| Crystal | Symmetry | Case | Theory | Remark | Calculated band gap [eV] | experiment |
|---|---|---|---|---|---|---|
| tetragonal TaTi2Zn | P4/mmm | - | OFR2 | - | 0.0 | - |
| tetragonal Al4As3BN2 | I-4m2 | - | M06-SX | - | 0.0 | - |
| tetragonal Pb3SeSn2Te4 | I4mm | uniaxial [100] strain of +1.2% | DFT-HSE06 | - | 0.4 | - |
| tetragonal BMg3N3 | P4/mmm | 10 GPa | DFT (LDA) | - | 0.2 | - |
| trigonal HfSeTe | P3m1 | - | r2SCAN+rVV10 | doubtful: so small a gap may close between the k-points | 0.0 | - |
| tetragonal Hg3SeSnTe3 | P4/mmm | - | HSEsol | - | 0.0 | - |
| orthorhombic Cd2PbS3 | Imm2 | - | DFT (LDA) | - | 1.7 | - |
| cubic BiCoZr | F-43m | uniaxial [110] strain of -1% | DFT (LDA) | - | 1.0 | - |
| orthorhombic HfSi6W2 | C222 | - | HSEsol | - | 0.0 | - |
| orthorhombic BeCd3S2Te2 | Fmm2 | - | DFT-PBEsol | - | 0.8 | - |
| cubic AlFe2Ta | Fm-3m | in the unit cell of VFe2Al | DFT-PBEsol | - | 0.3 | - |
| GaCl3 | P-1 | - | HSE06+D3 | - | 5.8 | - |
| Ag5Zn | P-6m2 | - | mBEEF | - | 0.0 | - |
| monoclinic AlLaSe2 | P21/m | - | DFT-r2SCAN | - | 1.0 | - |
| tetragonal CsLiSe2Zn | I-4m2 | - | DFT-HSE06 | - | 3.0 | - |
| monoclinic BaIn2O4 | P21/m | - | DFT-PBEsol | - | 2.2 | BaIn2O4 (monoclinic, P21/c): band gap 2.8 eV (powder, diffuse reflectance) |
| layered LiCrO2 | R-3m | - | SOGGA11 | - | 0.7 | - |
| monoclinic HfSSe5Zr2 | Cm | - | B3PW91 | - | 1.6 | - |
| rhombohedral GeSn | R-3m | - | SCAN | - | 0.0 | - |
| orthorhombic BeSeTe4Zn4 | Imm2 | - | DFT-HSE06 | - | 2.3 | - |
| Mg2C3 | Pnnm | -3.6% biaxial strain in the (001) plane, other dimensions held | r2SCAN+rVV10 | - | 2.2 | - |
| diamond-cubic Ge | Fd-3m | - | DFT-HSE06 | - | 0.8 | - |
| tetragonal AlCuNb | P4/nmm | - | HISS | - | 0.0 | - |
| Y4Al3GaO12 | P-1 | - | DFT (LDA) | - | 5.4 | - |
| tetragonal BCo2NiY | P4/mmm | - | HISS | - | 0.0 | - |
| rhombohedral BiGaSe3 | R3m | - | HSE06+D3(BJ) | - | 0.5 | - |
| orthorhombic Ge4Hf3NbTa4 | Amm2 | - | DFT-PBEsol | - | 0.0 | - |
| rhombohedral GeORu2 | R3m | - | r2SCAN+rVV10 | - | 0.0 | - |
| tetragonal NbSeTi | P4/nmm | - | HSE06+D3(BJ) | - | 0.0 | - |
| trigonal Cl6GeRbSc | P312 | (10-10) biaxial strain, ε = -2.25% | DFT-HSE06 | - | 4.4 | - |
| orthorhombic AgSn2Te3 | Immm | uniaxial [010] strain of +1% | DFT-HSE06 | - | 0.0 | - |
| TaNbCu3Al3 | P4mm | -1.5% biaxial strain in the (001) plane | HSEsol | - | 0.0 | - |